First-principles data

Crystal; Symmetry; System; Theory; Remark; Result; measured
Ni3Pt4Cu; P4/mmm, no. 123; at 10 GPa; DFT (PBEsol); -; "DOS within ~0.2 eV of EF 1.337 states/eV per atom; spin polarization ratio near the Fermi energy -34.80 %; maximum spin magnetic moment on a single atom 0.675 μB"; -
Mg4Zn3O7; R-3m, no. 166; R-3m order with 14% unlike pairs; r2SCAN meta-GGA; -; ΔHf -2.4 eV atom⁻¹; -
hexagonal-diamond Ge; P63/mmc; -; DFT-LDA; -; cell volume per atom 22 Å^3/atom; Ge (Fd-3m): volume 22.64 Å³/atom (298 K, diffraction)
TmNiGe; P6_3/mmc, no. 194; on the lattice of TmAuGe; HSE06 hybrid DFT; -; total magnetic moment per atom 0.7 μ_B/atom; -
UFe2Si2; I4/mmm, no. 139; +2.25% biaxial strain in the (001) plane; r2SCAN meta-GGA; doubtful; minimum optical phonon frequency ω_min at the Γ point (imaginary modes negative) 94.06 cm^-1; -
TiIr7; Fm-3m; -; DFT (PBEsol); -; bulk elastic modulus 357 GPa; -
NiCu4Al2; R-3m; +2.4% uniaxial strain along [11-20]; WC; -; DOS within ~0.2 eV of EF 0.368 states/eV per atom; -
CaMn2P2; I4/mmm, no. 139; -0.5% biaxial strain in the (001) plane; TM; -; computed energy band gap 0.0 eV; -
Mo6MnFeAl4C4; Cm, no. 8; +2.4% uniaxial strain along [010], other dimensions held; DFT (PBEsol); -; "⟨dNN⟩ 2.208 Å; shortest Mn–neighbor distance in the first coordination shell 1.938 Å; longest Mn bond length in the first coordination shell 1.957 Å"; -
URuGa5; P4/mmm, no. 123; -; r2SCAN meta-GGA; not the ground state; "DOS within ~0.2 eV of EF 0.591 states/eV per atom; spin polarization ratio near the Fermi energy 30.12 %"; -
V6MoFe; P4/mmm; +2.4% biaxial strain in the (001) plane, other dimensions held; r2SCAN meta-GGA; doubtful; E(ε) − E(0) 22.20 meV per atom; -
Al8N2AsP3Sb2; C2, no. 5; -; DFT (PBEsol); doubtful; electron effective mass 0.29 m_e; -